DFT (PBEsol) predicts that the trigonal tellurium(10-11) surface (P3121, #152) (d_slab = 12.8 Å) has a work function Φ of 4.67 eV. Measurements on Te (P3121) find a work function of 4.95 eV. DFT (PBE) gives a (110) film of MgAu (about 9 Å thick, with Zn for the outermost Mg) a work function Φ of 4.66 eV. DFT (LDA) gives an isolated sheet of HfSTe (P3m1, #156) (3 monolayers) a work function Φ of 4.94 eV. DFT (r2SCAN) predicts that an isolated sheet of 1T-cobalt ditelluride (3 monolayers) has a work function Φ of 5.14 eV. DFT (LDA) predicts that the IrSbS(100) surface (Pmn21, #31) (d_slab = 5.8 Å) has a work function Φ of 5.17 eV. DFT (r2SCAN) predicts that a film, in (0001) orientation, of Li5In4 (~9 Å slab cut parallel to the {111} planes of the cubic parent structure) (remark: doubtful) has a work function Φ of 2.86 eV. DFT (PBEsol) predicts that the (11-20) surface of NiAs-type CrTe (P63/mmc) (6.1 Å film) has a work function Φ of 4.31 eV. WC gives an isolated sheet of LuNbSe6 (Pm, #6) (2 monolayers) (remark: doubtful) a work function Φ of 5.45 eV. DFT (PBE) gives the TiNb(110) surface (I41/amd, #141) (d_slab = 4.6 Å) a work function Φ of 3.86 eV. r²SCAN+rVV10 predicts that the LaMnAs(100) surface (P4/nmm, #129) (d_slab = 4.0 Å) (remark: doubtful) has a work function Φ of 2.79 eV. PBE+D3(BJ) gives an isolated sheet of HfSnS2Se2 (Pm, #6) (thickness 1 layer) (remark: doubtful) a work function Φ of 6.03 eV. DFT (r2SCAN) predicts that the ZrTiN(100) surface (Pmn21, #31) (d_slab = 7.9 Å) has a work function Φ of 3.04 eV. PW91 gives the Si2CGe(11-20) surface (R3m, #160) (d_slab = 5.3 Å) a work function Φ of 4.93 eV. DFT (PBEsol) gives the Cu2HfP2(0001) surface (P-3m1, #164) (d_slab = 12.1 Å) a work function Φ of 4.56 eV. DFT (LDA) gives the (100) surface of RuS2 (Pnnm) (11.3 Å film) a work function Φ of 5.19 eV. hybrid DFT (HSE06) predicts that the osmium disulfide(100) surface (Pnnm, #58) (d_slab = 18.0 Å) (remark: doubtful: the k-mesh, or the interpolation on it, may be too coarse) has a work function Φ of 5.36 eV.